compound	symmetry	case	observed	functional	result
monoclinic In4Al2N5As	Cm, No. 8	gallium-for-aluminum substitution (4-fold site), 1 in 6	-	r²SCAN-L	DOS near EF (about ±0.4 eV) 0.067 states/eV per atom
cubic Se (selenium)	Pm-3m, No. 221	-	-	SCAN	DOS near EF (about ±0.4 eV) 0.504 states/eV per atom
tetragonal HfZrAg	P4/nmm, No. 129	neutral oxygen interstitial, 24-atom cell	-	HSE03	DOS near EF (about ±0.4 eV) 0.679 states/eV per atom
tetragonal Mg2NbRh4In	P4/mmm, No. 123	gallium-for-indium substitution, 1 in 4	-	SG4	DOS near EF (about ±0.4 eV) 0.331 states/eV per atom
tetragonal Sr2CoO2Br2	I4/mmm, No. 139	phosphorus-for-oxygen substitution, 1 in 10	-	HSE06+D3(BJ)	DOS near EF (about ±0.4 eV) 0.002 states/eV per atom; total spin magnetic moment of the cell 14 Bohr magnetons; max. atomic spin moment ms 2.608 Bohr magnetons
cubic HfRhNi4	F-43m, No. 216	platinum-for-rhodium substitution, 1 in 4	-	WC	DOS near EF (about ±0.4 eV) 1.337 states/eV per atom
tetragonal Y3NbRu4	P4/mmm, No. 123	neutral missing yttrium atom (14-fold site), 32-atom cell	-	HSE06	DOS near EF (about ±0.4 eV) 0.414 states/eV per atom
orthorhombic KFe2Se3	Cmcm, No. 63	-	ordered moment = 2.1 μB (for Fe, 5 K, neutron powder diffraction)	HSE12	DOS near EF (about ±0.4 eV) 0.282 states/eV per atom; electron spin polarization in an energy window around EF 62.24 %; max. atomic spin moment ms 2.939 Bohr magnetons
tetragonal RuCuCo2Al4	I4/mmm, No. 139	-	-	PBEsol	DOS near EF (about ±0.4 eV) 0.407 states/eV per atom
rhombohedral Mo2Cr3Fe	R-3m, No. 166	-	-	r²SCAN	DOS near EF (about ±0.4 eV) 1.270 states/eV per atom
tetragonal Ti5VAu2	P-4m2, No. 115	neutral missing gold atom, 32-atom cell	-	vdW-DF-C09	DOS near EF (about ±0.4 eV) 1.121 states/eV per atom; electron spin polarization in an energy window around EF -0.52 %; total spin magnetic moment of the cell 1.107 Bohr magnetons; max. atomic spin moment ms 0.778 Bohr magnetons
tetragonal Ga3Fe5N	I4mm, No. 107	-	-	PBEsol	DOS near EF (about ±0.4 eV) 0.989 states/eV per atom; electron spin polarization in an energy window around EF -30.17 %; max. atomic spin moment ms 1.500 Bohr magnetons
CrB-type yttrium monosilicide	-	-	-	LDA	DOS near EF (about ±0.4 eV) 0.561 states/eV per atom
monoclinic Sr4Al2Ge2BiAs	Pm, No. 6	-	-	r²SCAN	DOS near EF (about ±0.4 eV) 0.198 states/eV per atom
orthorhombic Zr3SiO	Cmcm, No. 63	lead-for-zirconium substitution (site 2 of 2), 8.33% Pb	-	r²SCAN+rVV10	DOS near EF (about ±0.4 eV) 0.469 states/eV per atom
hexagonal Sr6PtBi2	P-62m, No. 189	neutral platinum-on-bismuth antisite, 27-atom cell	-	PBEsol	DOS near EF (about ±0.4 eV) 0.614 states/eV per atom
tetragonal Sr2InAu3Sn4	P-4m2, No. 115	-	-	r²SCAN	DOS near EF (about ±0.4 eV) 0.269 states/eV per atom
orthorhombic YPt2Ge	Pnma, No. 62	indium-for-germanium substitution, 1 in 8	-	r²SCAN-L	DOS near EF (about ±0.4 eV) 0.347 states/eV per atom
tetragonal In3SbSe2	I4/mmm, No. 139	neutral antimony-on-indium antisite (next to 1 Sb and 5 Se), 30-atom cell	-	r²SCAN+SOC	DOS near EF (about ±0.4 eV) 0.299 states/eV per atom
rhombohedral LaFe	R-3m, No. 166	scandium-for-lanthanum substitution, 1 in 14	-	HSE06	DOS near EF (about ±0.4 eV) 0.728 states/eV per atom; electron spin polarization in an energy window around EF -19.10 %; total spin magnetic moment of the cell 26.39 Bohr magnetons; max. atomic spin moment ms 2.739 Bohr magnetons
Sc6Sb2P	P-62m	In substituting for Sb, 16.7% In	-	PBEsol	DOS near EF (about ±0.4 eV) 1.234 states/eV per atom
ScSb	P63/mmc	neutral Sc-on-Sb antisite (site 2 of 2), 32-atom cell	-	r²SCAN	DOS near EF (about ±0.4 eV) 0.442 states/eV per atom
monoclinic TiMoS2Se2	Pm, No. 6	iodine-for-sulfur substitution (site 3 of 4), 25% I	-	HISS	DOS near EF (about ±0.4 eV) 0.392 states/eV per atom
Ti2Ir2Sn	P4/mbm	-	-	rMS-RPBEl	DOS near EF (about ±0.4 eV) 0.401 states/eV per atom
IrAg2Zn8	Immm	Pt substituting for Ag, 1 in 8	-	PBEsol	DOS near EF (about ±0.4 eV) 0.266 states/eV per atom
NbRh5Si	P4/mmm	-	-	PBEsol	DOS near EF (about ±0.4 eV) 0.726 states/eV per atom
tetragonal BaTiRhP2	I-4m2, No. 119	-	-	r²SCAN	DOS near EF (about ±0.4 eV) 0.435 states/eV per atom
tetragonal Mg2ZnGa9	P4/mmm, No. 123	aluminum-for-gallium substitution (site 3 of 4), 1 in 18	-	HISS	DOS near EF (about ±0.4 eV) 0.283 states/eV per atom
monoclinic CaIn2SnTe4	P2/m, No. 10	-	-	r²SCAN	DOS near EF (about ±0.4 eV) 0.423 states/eV per atom
Ta10Nb3	P-1	neutral Ta vacancy (next to 8 Ta), 26-atom cell	-	r²SCAN-L	DOS near EF (about ±0.4 eV) 1.261 states/eV per atom
tetragonal Zr4RhGe	I422, No. 97	antimony-for-germanium substitution, 1 in 4	-	r²SCAN	DOS near EF (about ±0.4 eV) 0.950 states/eV per atom
orthorhombic NaBaNb2O6	Cmmm, No. 65	neutral oxygen self-interstitial, 30-atom cell	-	HISS+SOC	DOS near EF (about ±0.4 eV) 0.101 states/eV per atom